Simulation summary

[PBE+D3(BJ)] CaCu2P2 (space group I4/mmm): formation energy = -0.62 eV per atom
[PET-OMAD-S (machine-learned potential)] trigonal In₂PdSi₂ (space group P3̄m1): formation energy = 0.02 eV per atom
[PBE+U] monoclinic BaCrF₇Fe (space group C2/c): formation energy = -3.26 eV per atom
[PBE] trigonal C₂HfSi (space group P3m1): formation energy = -0.09 eV per atom
[PBE+D3(BJ)] rhombohedral BaHgO₂ (space group R3̄m): formation energy = -1.65 eV per atom
[PBE+U] orthorhombic CrO₇SrV₂ (space group Pmmn): formation energy = -2.52 eV per atom
[SevenNet-0 (machine-learned potential)] δ-MoN (space group P6₃mc): formation energy = -0.48 eV per atom; vs experiment: MoN (phase not stated): formation enthalpy = -0.369 eV/atom
[PBEsol] hexagonal CNRuTa (space group P6̄): formation energy = 0.03 eV per atom
[PBEsol] tetragonal LaO₆RbSi₂ (space group P4/mmm): formation energy = -2.67 eV per atom
[r2SCAN] 9R-BaGeO₃ (remark: doubtful: it includes the strain energy of another functional's geometry): formation energy = -2.42 eV per atom
[PBEsol] trigonal HfN₃TiZr (space group P3m1): formation energy = -1.94 eV per atom
[PET-MAD-S 1.6 (machine-learned potential)] tetragonal AuCuSn (space group I4/mmm): formation energy = -0.04 eV per atom
[PBE] Al3N2As (space group P3m1): formation energy = -0.67 eV per atom
[optB88-vdW] rhombohedral ordered TiPtGe₀.₅Si₀.₅ (space group R3m) (remark: doubtful: it includes the strain energy of another functional's geometry): formation energy = -0.89 eV per atom
[RPBE] trigonal Au₂Cu₂NaP₄ (space group P3̄m1) (remark: doubtful: it includes the strain energy of another functional's geometry): formation energy = 0.01 eV per atom
[PET-OMAD-S (machine-learned potential)] trigonal C₆Ta₄WZr (space group P3m1): formation energy = -0.61 eV per atom
[LAK] tetragonal CN₂SeSr₆ (space group P4/mmm) (remark: doubtful: it includes the strain energy of another functional's geometry): formation energy = -0.42 eV per atom
[SevenNet-0 (machine-learned potential)] cubic S₂Zr (space group Fd3̄m): formation energy = -1.49 eV per atom; vs experiment: S2Zr (P-3m1): formation enthalpy = -1.99 eV/atom (298 K)
[PBEsol] tetragonal InSb (space group P4/mmm), relaxed from P4/mmm: formation energy = 0.08 eV per atom; vs experiment: InSb (F-43m): formation enthalpy = -30.5 kJ/mol
[PBE] orthorhombic AgAuPt₂ (space group Pmm2) (remark: doubtful: it includes the strain energy of another functional's geometry): formation energy = 0.03 eV per atom
[PBEsol] rhombohedral ordered Cd₀.₅Zn₀.₅Se₀.₅Te₀.₅ (space group R3m): formation energy = -0.37 eV per atom
[PBEsol] monoclinic Ge₂Si₂TaW (space group Cm): formation energy = -0.31 eV per atom
[PBE] trigonal BiLaLu₂O₆ (space group P3̄m1) (remark: doubtful): formation energy = -2.96 eV per atom
[LDA] trigonal CNb₃S₂ (space group P3̄m1) (remark: doubtful: it includes the strain energy of another functional's geometry): formation energy = -0.89 eV per atom